{"compound": "InBNAs", "space_group": "R3m", "method": "PBEsol", "volume per atom [Å^3/atom]": 14.8}
{"compound": "MnFeCo6", "space_group": "Pmm2", "system": "2 + 2 superlattice", "method": "MEAM (force field)", "volume per atom [Å^3/atom]": 11.2}
{"compound": "CoNiCu2", "space_group": "P2/c", "system": "2 + 2 superlattice", "method": "PBE", "volume per atom [Å^3/atom]": 11.4}
{"compound": "TaSiC₂", "space_group": "P6₃mc", "method": "PBEsol", "volume per atom [Å^3/atom]": 12.2}
{"compound": "HfVAl₂Sb₂ (hafnium vanadium aluminum antimonide)", "space_group": "F222", "method": "PBEsol", "volume per atom [Å^3/atom]": 18.4}
{"compound": "Nb₃TaC₂N₂", "space_group": "Pmm2", "system": "(2+2) SL", "method": "MACE-MPA-0 (machine-learned potential)", "volume per atom [Å^3/atom]": 11.1}
{"compound": "Hf₃CN", "space_group": "R32", "method": "PBEsol", "volume per atom [Å^3/atom]": 13.9}
{"compound": "intermetallic CaMg₂Bi₂", "space_group": "P-3m1", "expt.": "volume = 29.57 Å³/atom (173 K, diffraction)", "method": "WC", "volume per atom [Å^3/atom]": 29.5}
{"compound": "Ni₂Pd₂SeSTe₂", "space_group": "P3m1", "system": "(1+1) SL", "method": "PBEsol", "volume per atom [Å^3/atom]": 17.8}
{"compound": "Cs2CdPbF6", "space_group": "R-3m", "system": "2 + 2 superlattice", "method": "PET-MAD-S 1.6 (machine-learned potential)", "volume per atom [Å^3/atom]": 20.0}
{"compound": "AlGaN2", "space_group": "Pmc21", "system": "1 + 1 superlattice", "method": "PBE", "volume per atom [Å^3/atom]": 11.2}
{"compound": "ordered SnS₀.₅Te₀.₅", "space_group": "Pm", "method": "MACE-MPA-0 (machine-learned potential)", "volume per atom [Å^3/atom]": 30.9}